compound & symmetry & system & expt. & functional & cell volume per atom [Å3/atom] \\
\hline
Sn$_2$Ru & I4/mcm & -1% isotropic strain within the (110) plane & unstrained Sn2Ru (I4/mcm): volume = 19.37 Å³/atom (diffraction) & PET-OMAD-S (machine-learned potential) & 19 \\
LaPt2Si & R-3m & - & - & DFT-r2SCAN & 20 \\
Rb2SrMgBi2 & P-4m2 & - & - & DFT-PBEsol & 40 \\
GaCu$_7$ & Fm$\bar{3}$m & - & - & HSE12s & 12 \\
Mg2GeO4 & Imma & - & Mg2GeO4 (Fd-3m): volume = 10.01 Å³/atom (diffraction) & DFT-PBEsol & 10 \\
PtSnTe3S & P3m1 & -1% uniaxial strain along [11-20] & - & r2SCAN+rVV10 & 26 \\
In$_2$MgGeN$_4$ & I$\bar{4}$2m & - & - & PET-MAD-S 1.6+D3(BJ) (machine-learned potential) & 14 \\
ScSbO$_4$ & I4$_1$/a & - & - & DFT-r2SCAN & 11 \\
Pb$_4$Sr & I4/mmm & - & - & DFT-r2SCAN & 36 \\
ZnNiCoZr & F$\bar{4}$3m & -0.5% uniaxial deformation along [111] & - & DFT-r2SCAN & 14 \\
Bi$_3$Sn$_4$Mg$_2$As & Cm & - & - & DFT-PBEsol & 27 \\
Al$_2$Ga$_2$Sb$_3$As & Pmm2 & - & - & PET-OMat-S (machine-learned potential) & 28 \\